CaHgOS (P63mc), +0.8% biaxial strain in the (0001) plane by r2SCAN meta-GGA -> theoretical smallest direct gap 1.177 eV
monoclinic KLiTa<sub>2</sub>O<sub>6</sub> (C2), ε<sub>biax</sub> = +2% in the (010) plane, all other strains zero by PBE0@PBE -> theoretical smallest direct gap 6.919 eV
rhombohedral ordered Sn<sub>0.75</sub>Si<sub>0.25</sub>O<sub>2</sub> (R-3) by DFT-LDA -> theoretical smallest direct gap 1.410 eV
cubic LiBaTiNbO<sub>6</sub> (F-43m) by HSE06 hybrid DFT -> theoretical smallest direct gap 3.050 eV
beta-quartz silica by HSE06@PBE -> theoretical smallest direct gap 7.727 eV [experiment: SiO2 (P42/mnm): optical gap = 8.75 eV (single crystal, 290 K, optical absorption threshold)]
cadmium telluride (CdTe), lattice fixed to that of HgTe by DFT (PBE) -> theoretical smallest direct gap 0.514 eV [experiment: unstrained CdTe (F-43m): band gap = 1.56 eV (0 K)]
rhombohedral LiBiSe<sub>2</sub> (R-3m) by HSE06@PBE -> theoretical smallest direct gap 1.475 eV
cubic LiLu<sub>4</sub>AlSe<sub>8</sub> (F-43m) by HSE06@PBE -> theoretical smallest direct gap 1.464 eV
zinc-blende CdS (F-43m), -2% uniaxial strain along [001] by GW (G₀W₀@PBE) -> theoretical smallest direct gap 1.880 eV [experiment: unstrained CdS (cubic, F-43m): band gap = 2.48 eV]
HgBe2SeTe2 (I-4m2) by WC -> theoretical smallest direct gap 0.845 eV
tetragonal MgGeSn<sub>4</sub>O<sub>6</sub> (P4mm), under 3 GPa by DFT-LDA -> theoretical smallest direct gap 1.319 eV
rhombohedral Bi<sub>2</sub>PbSnO<sub>6</sub> (R-3) by DFT-LDA -> theoretical smallest direct gap 1.424 eV
tetragonal LiNa<sub>2</sub>SbI<sub>6</sub> (P4/m) by HSE06@PBE -> theoretical smallest direct gap 0.622 eV
Cs2Se (P63/mmc), at 0.5 GPa by GW (G₀W₀@PBEsol) -> theoretical smallest direct gap 3.300 eV
ZrSi3O8 (C2/m) by revTPSS -> theoretical smallest direct gap 3.156 eV
trigonal hafnium silicate (HfSiO<sub>4</sub>) (P-3m1), under 2 GPa by HSE06@PBE -> theoretical smallest direct gap 5.389 eV